Compound; Symmetry; System; Functional; V/N [Å3/atom]; experiment
Ra7BaPd2Te2; P3m1; no spin; r2SCAN+rVV10; 52; -
K2MgGeO4; Pca21; -; DFT (r2SCAN); 15; -
Th₃PoO₈; Cm, No. 8; -; DFT (r2SCAN); 14; -
Na2Ca2N; P-3m1; -; r2SCAN+rVV10; 28; -
Sc₂Hf₄C₇; I4/mmm, No. 139; -; DFT (r2SCAN); 12; -
Ti₃Mn₃GaGe₂; P6̄2m, No. 189; -; DFT (r2SCAN); 15; -
Mn2TaGa; Fm-3m; -; DFT (r2SCAN); 15; -
Tl₂Ta₃NbO₁₁; C222₁, No. 20; -; DFT (r2SCAN); 13; -
PbY4Si3O13; P63; -; DFT (r2SCAN); 13; -
BaZn2O3; Immm; -; hybrid DFT (HSE06); 13; -
hexagonal CoO; -; -; DFT (r2SCAN); 12; CoO (Fm-3m): volume = 9.71 Å³/atom (diffraction)
Tb₂Co₂GeC; Immm, No. 71; -; DFT (r2SCAN); 17; -
CaSn₃; Pm3̄m, No. 221; -; DFT (r2SCAN); 27; volume = 26.49 Å³/atom (diffraction)
CaTiAu2Sn2; I-42d; -; DFT (r2SCAN); 23; -
Ag; Pnnm; -; DFT-PBEsol; 17; Ag (Fm-3m): volume = 16.87 Å³/atom (diffraction)
WRu₃; P6₃/mmc, No. 194; -; DFT (r2SCAN); 14; -
NdCuSb2; P4/nmm; -; DFT (r2SCAN); 24; volume = 23.15 Å³/atom (diffraction)
HfZr₂O₃; P6̄2m, No. 189; -; DFT (r2SCAN); 13; -
HfZrO4; Pmma; -; hybrid DFT (HSE06); 14; -
BaTh₂O₅; P2₁/c, No. 14; spin polarization neglected; hybrid DFT (HSE06); 16; -
LaZnSb₂; P2₁/c, No. 14; -; optB86b-vdW; 27; -
ordered GeSe₀.₇₅S₀.₂₅; R3m, No. 160; -; DFT (r2SCAN); 23; -
Zr₈Ta₃SbO₂₆; Pnc2, No. 30; -; DFT-PBEsol; 11; -
Zr₇Cu₁₀; Cmce, No. 64; -; DFT (r2SCAN); 16; -
Mg3N2; Ia-3; -; DFT (r2SCAN); 12; -
Ni5AlTe2; I4/mmm; -; r2SCAN+rVV10; 16; -
InS; P3̄m1, No. 164; -; HSE06+D3; 25; InS (Pnnm): volume = 23.29 Å³/atom (diffraction)
Pt₄Cu₃Ge; Im3̄m, No. 229; -; DFT (r2SCAN); 14; -
LiAlSi; F4̄3m, No. 216; -; DFT (r2SCAN); 17; volume = 17.38 Å³/atom (diffraction)
RbGaP₂; P2₁, No. 4; -; DFT (r2SCAN); 26; -
TaVPt₄; Pmmm, No. 47; -; DFT (r2SCAN); 15; -
perovskite LaWN₃; -; -; r2SCANh; 13; -